First-principles data

| Compound | Symmetry | Functional | Formation energy [eV atom⁻¹] | experiment |
|---|---|---|---|---|
| Rb2CuSb | Cmcm, #63 | HSEsol | -0.36 | - |
| TaI4Br | P4/n, #85 | r²SCAN+D4 | -0.60 | - |
| KTaVCl7 | P42/mmc | r²SCAN+rVV10 | -1.77 | - |
| Ca2Rh2In | P4/mbm, #127 | r²SCAN | -0.55 | - |
| ZnMn4S5 | I-4, #82 | r²SCAN+rVV10 | -1.07 | - |
| VF3 | Imma, #74 | r²SCAN | -3.23 | VF3 (R-3c): formation enthalpy -1263 kJ/mol (quoted experimental enthalpy) |
| Sr2CrMoO6 | Fm-3m | r²SCAN | -2.77 | - |
| Li2AgF4 | P21/c, #14 | r²SCAN | -2.32 | - |
| Mg3SbAs | I212121, #24 | r²SCAN+rVV10 | -0.60 | - |
| Cs6CaP2Te | R-3m, #166 | GGA-PBE | -0.50 | - |
| NaBiMo2O8 | I-4, #82 | r²SCAN | -2.05 | - |
| AgCrSe2 | P63mc, #186 | r²SCAN | -0.58 | - |
| Ca2MnGe2 | C2/m, #12 | r²SCAN | -0.62 | - |
| Sc3Ni3Ga2Si | P-62m, #189 | r²SCAN | -0.67 | - |
| CsIO4 | I41/a, #88 | r²SCAN+rVV10 | -0.80 | - |
| 9R hexagonal perovskite CsCoF3 | - | r²SCAN | -2.58 | - |
| cubic Zr2C | Fd-3m, #227 | r²SCAN | -0.74 | - |
| Lu2BeO4 | I4/mmm, #139 | HSE | -3.22 | - |
| CaFe2O4-type MgAl2O4 | - | r²SCAN | -3.17 | MgAl2O4 (spinel, Fd-3m): formation enthalpy -2300.3 kJ/mol (298 K, assessed for consistency with phase equilibria) |
| TlBiF6 | Fm-3m, #225 | r²SCAN | -2.06 | - |
| NaNi3Be2Sb2 | R-3m, #166 | r²SCAN+rVV10 | -0.35 | - |
| W4MnFeB4 | P4/m, #83 | r²SCAN | -0.41 | - |
| KAg4I5 | P3m1, #156 | HSEsol | -0.58 | - |
| Pd6Sn2Si | P-62m | r²SCAN | -0.62 | - |